r2SCAN gives Mg3Sc4Cu in P4/mmm an E$_f$ of -0.1 eV atom⁻¹.
HSE06 predicts that tetragonal Pb$_3$BaO$_4$ in I4mm ([100] axis strained uniaxially by +0.75%) has a calculated minimum direct energy gap of 3.124 eV.
PBEsol gives tetragonal Cu$_4$AgRh in P4/mmm a lowest optical phonon frequency at Γ (imaginary shown as negative) of 87.53 cm-1.
LDA gives 4H-tin disulfide ([11-20] axis strained uniaxially by -2.4%) a calculated bandgap energy of 1.0 eV. Experimentally, unstrained SnS2 (4-layer polytype, P63mc) has a band gap of 2.22 eV (optical absorption).